Computed values

When La2TiNiO6 in #123 is calculated with LDA+U (remark: doubtful), the largest spin moment on one atom is 1.703 μB. As measured, La2TiNiO6 (P21/c) has an ordered moment of 2.05 μB (for Ni, 1.5 K, neutron powder diffraction).